Computed values

MEAM (force field) gives Fe3Mn in P4/mmm (biaxially strained by -2% in the (110) plane) an average volume per atom of 11.7 Å3/atom.

PET-OMAD-S (machine-learned potential) predicts that AlCN2 in P63/mmc has an enthalpy of formation of -0.26 eV per atom.

PBE predicts that CdPt3 in Pm-3m has a mean density of states in a window of roughly ±0.2 eV centred on E_F of 0.955 states/eV per atom, a Fermi velocity averaged over the Fermi surface of 4.155 10⁵ m/s, a G_H of 51.26 GPa, a VRH Young's modulus of 141.1 GPa, an elastic constant C11 of 232.4 GPa and an elastic constant C12 of 168.0 GPa.

PBE predicts that CrIr3 in Pm-3m has a magnetization M of 0.31 μB per atom.

PBE predicts that a sheet of SnHgTeSe (+1.5% uniaxial strain in its plane, at right angles to a shortest lattice vector, other dimensions held) (remark: doubtful) has a work function of 4.66 eV.

WC predicts that lead metasilicate in Pm-3m ((111) biaxial strain, ε_∥ = +1.6%, ε_⊥ = 0) has a m_e* of 0.27 m0.

PBEsol predicts that CaGa2 in R-3m has an average volume per atom of 24.2 Å3/atom.

PBE predicts that TaNbC2 in P4/mmm has a mean density of states in a window of roughly ±0.2 eV centred on E_F of 0.342 states/eV per atom, a Fermi velocity averaged over the Fermi surface of 8.473 10⁵ m/s, a G_H of 199.3 GPa, a VRH Young's modulus of 493.5 GPa, an elastic constant C11 of 563.0 GPa and an elastic constant C12 of 231.4 GPa.

HSE03 predicts that ordered Zr0.5Ti0.5SnS4 in C2/m (biaxially strained by -2.4% in the (001) plane) has a theoretical band gap E_g of 0.80 eV.

LDA predicts that Ag2MnSn in Fm-3m has a magnetization M of 1.00 μB per atom.

GW (G0W0@PBEsol) predicts that SSeSn in P-3m1 (biaxially strained by -0.8% in the (0001) plane) has a theoretical band gap E_g of 1.26 eV. In the lab, SSeSn (alloy, P-3m1) shows a band gap of 1.59 eV (nanostructure, diffuse reflectance).

HSE06@PBE predicts that ordered Ge0.5Si0.5O2 in P63mc has a theoretical minimum direct band gap of 6.301 eV.

LDA predicts that ReS2TaTe2 in P3m1 (biaxially strained by -1.5% in the (0001) plane) has a mean density of states in a window of roughly ±0.2 eV centred on E_F of 0.911 states/eV per atom.

HSEsol predicts that Li2O in Pn-3m has a theoretical band gap E_g of 4.11 eV. Experiment gives Li2O (Fm-3m) an optical gap of 6.6 eV (optical absorption).

PBE+D3(BJ) gives Br2InP2V in P-6m2 (biaxially strained by -1% in the (0001) plane) an average volume per atom of 22.4 Å3/atom.

PBEsol predicts that GeSi3 in Fmm2 (-1.5% uniaxial strain along [001]) has a lowest zone-center optical phonon frequency (negative if imaginary) of 111.5 cm-1.